Computed values

- AsGaSe₂Te (Cm, no. 8), on the lattice of SbGaSe2Te: HSE06+D3(BJ) theoretical Eg 0.5 eV
- Hf₂Zr₄Ni₃Pt₃Ge₆ (P4̄m2, no. 115), +2.25% shear strain between [100] and [001]: GGA-PBE theoretical Eg 0.4 eV
- BiRuTi2O6 (R3): GGA-PBEsol heat of formation -2.0 eV atom⁻¹
- wurtzite gallium antimonide (P6₃mc, no. 186): PBE+D3(BJ) (remark: without LO-TO splitting) highest phonon wavenumber at q = 0 (without LO–TO splitting) 225 cm⁻¹ [experiment: GaSb (F-43m): highest zone-centre phonon 226 cm⁻¹ (by Raman scattering, on a bulk sample)]
- LuTaO₄ (lutetium tantalate) (Pnc2, no. 30): SevenNet-l3i5 (machine-learned potential) volume 13 A^3/atom [experiment: LuTaO4 (P2/c): volume 11.92 Å³/atom (diffraction)]
- SiSn (R3m): WC (remark: doubtful: the gap is so narrow that the bands may be inverted) orientationally averaged effective hole mass (harmonic average) 0.062 m_0
- TiTaSiGe (Cm, no. 8), +1.8% shear strain between [001] and [010]: revPBE DOS within ~0.2 eV of EF 0.498 states/eV per atom, avg. Fermi velocity vF 4.373 10⁵ m/s, E_strained − E_unstrained 0.928 meV/atom, shear stress 0.957 GPa
- VWSi₂ (Pmmm, no. 47): DFT-LDA heat of formation -0.1 eV atom⁻¹